DFT results

monoclinic COZr4 (space group #10) | HSE06 (remark: without LO-TO splitting) | highest-frequency Γ mode without LO–TO splitting: 597 cm⁻¹
Fe3Al (space group Fm-3m), -1% biaxial strain in the (001) plane | MEAM (force field) (remark: without LO-TO splitting) | highest-frequency Γ mode without LO–TO splitting: 346 cm⁻¹
tetragonal Ca3MgCu2 intermetallic (space group #123) | HSE06 (remark: without LO-TO splitting) | highest-frequency Γ mode without LO–TO splitting: 196 cm⁻¹
tetradymite (Bi2STe2) (space group #166), under +1.12% shear between [1-100] and [0001] | LDA (remark: without LO-TO splitting) | highest-frequency Γ mode without LO–TO splitting: 196 cm⁻¹
wurtzite-stannite CdCu2Se4Si | PBEsol (remark: without LO-TO splitting) | highest-frequency Γ mode without LO–TO splitting: 406 cm⁻¹
CuMoO4-III (space group P-1), -4.5% biaxial strain in the (010) plane, other dimensions held | PET-OMat-S (machine-learned potential) (remark: not the ground state; without LO-TO splitting) | highest-frequency Γ mode without LO–TO splitting: 847 cm⁻¹
monoclinic CdMgSSe2Zn (space group #9), -1.5% uniaxial deformation along [010] | PBEsol (remark: without LO-TO splitting) | highest-frequency Γ mode without LO–TO splitting: 342 cm⁻¹
tetragonal AlBCu2S4 (space group #82) | HSE06 (remark: without LO-TO splitting) | highest-frequency Γ mode without LO–TO splitting: 639 cm⁻¹
orthorhombic TiLiB (titanium lithium boride) (space group #63) | PBEsol (remark: without LO-TO splitting) | highest-frequency Γ mode without LO–TO splitting: 894 cm⁻¹
alpha-cristobalite germanium oxide (space group #92) | r2SCAN+D3(BJ)-ATM (remark: without LO-TO splitting) | highest-frequency Γ mode without LO–TO splitting: 944 cm⁻¹; vs measured: GeO2 (rutile, P42/mnm): highest zone-centre phonon 870 cm⁻¹ (single crystal, nonpolarized backscattering Raman)
rhombohedral Ga2GeMgO6 (space group #146) | PBEsol (remark: without LO-TO splitting) | highest-frequency Γ mode without LO–TO splitting: 674 cm⁻¹
cubic Ra2YMoO6 (radium yttrium molybdenum oxide) (space group #225), +1.5% biaxial strain in (001), no Poisson relaxation | r²SCAN (remark: without LO-TO splitting) | highest-frequency Γ mode without LO–TO splitting: 720 cm⁻¹
trigonal CsLiZnF6 (cesium lithium zinc fluoride) (space group #149) | PET-OMat-S (machine-learned potential) (remark: without LO-TO splitting) | highest-frequency Γ mode without LO–TO splitting: 436 cm⁻¹
trigonal AlAs3Ga7N5 (space group #156), (0001)-plane biaxial strain: -1.5% | r²SCAN (remark: without LO-TO splitting) | highest-frequency Γ mode without LO–TO splitting: 625 cm⁻¹
cubic perovskite SrFeO3 (space group Pm-3m) | rVV10+U (remark: without LO-TO splitting) | highest-frequency Γ mode without LO–TO splitting: 512 cm⁻¹; vs measured: highest zone-centre phonon 559 cm⁻¹ (cubic perovskite, 300 K, far-infrared ellipsometry)
cubic Ni2AuAg intermetallic (space group #225) | LDA (remark: without LO-TO splitting) | highest-frequency Γ mode without LO–TO splitting: 225 cm⁻¹
orthorhombic Ru2Cu2Zn3Cd intermetallic (space group #69), (001)-plane biaxial strain: +2% | HSE06 (remark: without LO-TO splitting) | highest-frequency Γ mode without LO–TO splitting: 271 cm⁻¹
cubic indium(III) nitride, +1.6% biaxial strain in (001), no Poisson relaxation | PBEsol (remark: without LO-TO splitting) | highest-frequency Γ mode without LO–TO splitting: 431 cm⁻¹; vs measured: InN (F-43m): highest zone-centre phonon 457 cm⁻¹ (film, Raman scattering)
trigonal Al3BiInP3 (space group #156), pressurized to 3 GPa | GFN1-xTB (tight binding) (remark: without LO-TO splitting) | highest-frequency Γ mode without LO–TO splitting: 392 cm⁻¹
monoclinic AgAuTe2 (silver gold telluride) (space group #12) | PBEsol (remark: without LO-TO splitting) | highest-frequency Γ mode without LO–TO splitting: 178 cm⁻¹
tetragonal Ti4NiCu3 intermetallic (space group #99) | r²SCAN (remark: without LO-TO splitting) | highest-frequency Γ mode without LO–TO splitting: 311 cm⁻¹
cubic Pb3SnO (lead tin oxide) (space group #221), using the Ca3SnO cell parameters | HSE06 (remark: without LO-TO splitting) | highest-frequency Γ mode without LO–TO splitting: 156 cm⁻¹
monoclinic Al2Ga2PSb3 (space group #8) | PET-OMat-S (machine-learned potential) (remark: without LO-TO splitting) | highest-frequency Γ mode without LO–TO splitting: 341 cm⁻¹
triclinic GeMg4N8Si3 (space group #1), uniaxial ε_[010] = +2.4%, ε⊥ = 0 | r²SCAN (remark: without LO-TO splitting) | highest-frequency Γ mode without LO–TO splitting: 924 cm⁻¹
Ca5Se4Te (space group I4/m) | PBEsol (remark: without LO-TO splitting) | highest-frequency Γ mode without LO–TO splitting: 237 cm⁻¹
MnPdCuGe2 (space group I-4m2) | r²SCAN (remark: without LO-TO splitting) | highest-frequency Γ mode without LO–TO splitting: 311 cm⁻¹
rhombohedral CdZn2In2O6 (cadmium zinc indium oxide) (space group #160), (11-20)-plane biaxial strain: +3% | SevenNet-0 (machine-learned potential) (remark: without LO-TO splitting) | highest-frequency Γ mode without LO–TO splitting: 631 cm⁻¹
cubic MgYInCu intermetallic (space group #216) | PET-OMat-S (machine-learned potential) (remark: without LO-TO splitting) | highest-frequency Γ mode without LO–TO splitting: 201 cm⁻¹
Sr3CaBr8 (space group I4/mmm) | WC (remark: without LO-TO splitting) | highest-frequency Γ mode without LO–TO splitting: 168 cm⁻¹
cubic perovskite BaMoO3 (space group #221) | PET-MAD-S 1.6 (machine-learned potential) (remark: without LO-TO splitting) | highest-frequency Γ mode without LO–TO splitting: 516 cm⁻¹
monoclinic Ga4N3P (space group #6) | PET-MAD-S 1.6+D3(BJ) (machine-learned potential) (remark: without LO-TO splitting) | highest-frequency Γ mode without LO–TO splitting: 649 cm⁻¹
tetragonal FeMn3Al4 intermetallic (space group #123) | r²SCAN (remark: without LO-TO splitting) | highest-frequency Γ mode without LO–TO splitting: 355 cm⁻¹